First-principles data

Within r²SCAN, Y2P4O13 (C2221, orthorhombic) is found to have a V/N of 13.8 Å³ per atom. As measured, Y2P4O13 (C2221) has a volume of 13.56 Å³/atom (diffraction).
Y2FeO5 (Pnma, orthorhombic) (at 300 K) was studied in r2SCAN+U, where its intragrain lattice thermal conductivity along a for a grain size of 100 nm equals 2.7 W m-1 K-1, its b-axis κ_ph within one 100 nm crystallite equals 5.6 W m-1 K-1 and its grain-interior phonon thermal conductivity parallel to c at 100 nm grain size equals 2.3 W m-1 K-1.